Computed values

TaTi2O6 (space group P-31m), P-31m order with 33% unlike pairs
functional: DFT-r2SCAN
average volume per atom: 11.0 Å^3/atom

CrMn3 (space group Pm-3m)
functional: MACE-MPA-0 (machine-learned potential)
average volume per atom: 11.5 Å^3/atom

chalcopyrite AgAlTe2, (100)-plane biaxial strain: +1.5%
functional: PET-MAD-S 1.6+D3(BJ) (machine-learned potential)
average volume per atom: 30.4 Å^3/atom
observed: unstrained AgAlTe2 (I-42d): volume = 29.31 Å³/atom (diffraction)

Cs4ZnCdSb2H2 (space group Pm), +0.5% [001] uniaxial strain
functional: PET-OMAD-S (machine-learned potential)
average volume per atom: 35.9 Å^3/atom

MgCd (space group R-3m)
functional: DFT-r2SCAN
average volume per atom: 21.7 Å^3/atom
observed: MgCd (Pmma): volume = 21.31 Å³/atom (diffraction)

Ni2Al (space group Pnma)
functional: PET-OMat-S (machine-learned potential)
average volume per atom: 11.5 Å^3/atom

TiV4W (space group F-43m)
functional: PET-OMat-S (machine-learned potential)
average volume per atom: 14.5 Å^3/atom

ScGa2AlN4 (space group Pmm2)
functional: PET-OMat-S (machine-learned potential)
average volume per atom: 12.2 Å^3/atom

KGeO2H (space group Cmcm)
functional: DFT-r2SCAN
average volume per atom: 16.8 Å^3/atom

CaLaAl4 (space group F-43m)
functional: r2SCAN+SOC
average volume per atom: 21.8 Å^3/atom

Y4CoCuPd (space group P2/m)
functional: HSEsol+SOC
average volume per atom: 22.0 Å^3/atom

zinc-blende TaC
functional: DFT (LDA)
average volume per atom: 13.5 Å^3/atom
observed: TaC (Fm-3m): volume = 11.04 Å³/atom (diffraction)

Mg3HgN2O (space group P4/mmm)
functional: PBE0
average volume per atom: 11.8 Å^3/atom

V2Cr4C3N3 (space group P3m1)
functional: r2SCAN+rVV10
average volume per atom: 8.2 Å^3/atom

YAlCl6 (space group C2), (001)-plane biaxial strain: +2%
functional: HSE06+D3
average volume per atom: 28.0 Å^3/atom

NbMoIr2Co4 (space group Cmmm)
functional: SevenNet-0 (machine-learned potential)
average volume per atom: 13.0 Å^3/atom